DFT results

Within DFT (PBEsol), Ru5Sc6 (Immm) is found to have a bulk modulus B of 127 GPa.

Within PET-OMAD-S (machine-learned potential), RbLiBr2 (Immm) is found to have a bulk modulus B of 17 GPa.

Within HSE12s, Ti2CSn (C2/m) is found to have a bulk modulus B of 148 GPa. When Ti2CSn (211 MAX phase, hexagonal, P63/mmc) is measured, the bulk modulus is 152 GPa (powder, 300 K, high-pressure synchrotron XRD in DAC).

Within MACE-MPA-0 (machine-learned potential), La6CO5 (C2/m) is found to have a bulk modulus B of 121 GPa.